Simulation summary

MACE-MPA-0+D3(BJ) (machine-learned potential) predicts that PtS2 (platinum disulfide) (space group P-3m1) (under uniaxial strain of +3% in the [1-100] direction) (remark: doubtful: it relaxed to a cell whose proportions differ from the given one's by over 8%) has an atomic volume of 18 Å³/atom. As measured, unstrained PtS2 (P-3m1) has a volume of 18.26 Å³/atom (diffraction).
DFT-r2SCAN predicts that ScLuAl2O6 (space group P21/c) has a reciprocal of the direction-averaged inverse hole effective mass of 1.284 m0.